Simulation summary

Mo3Co3Ru2 (Pmm2) | DFT (PBEsol) | lowest zone-center optical phonon frequency (negative if imaginary): 78.31 cm^-1
K₂LiGaF₆ (#225), at a pressure of 10 GPa | PET-OMAD-S+D3(BJ) (machine-learned potential) | V/N: 10.7 Å³ per atom
MgMoF₆ (#163) | CHGNet 0.3.0 (machine-learned potential) | second-order elastic constant C44: 37.00 GPa | Poisson's ratio (Voigt–Reuss–Hill average): 0.177 | aggregate compressional wave velocity V_P: 3.862 km/s | speed of sound (shear waves, polycrystal): 2.418 km/s | Debye temperature from elastic constants: 330.2 K
ordered Sn₀.₄Si₀.₂Ge₀.₄ (#160) | DFT (PBEsol) | V/N: 26.7 Å³ per atom
In4AlP2Sb3 (Imm2) | SOGGA | G_VRH: 24.33 GPa | Hill Young's modulus E_H: 63.51 GPa | Poisson's ratio (Voigt–Reuss–Hill average): 0.305 | empirically predicted hardness H_V: 3.675 GPa | aggregate compressional wave velocity V_P: 4.085 km/s | speed of sound (shear waves, polycrystal): 2.164 km/s
URuSb₂ (#129) | r2SCAN meta-GGA (remark: doubtful) | formation energy: -0.50 eV/atom
AgAu₂Pb (#36) | HISS+SOC | theoretical band-gap energy: 0.00 eV
body-centered cubic gallium (#229) | r2SCAN+D3(BJ) | V/N: 17.7 Å³ per atom [observed: Ga (Cmcm): volume 18.63 Å³/atom (220 K, diffraction)]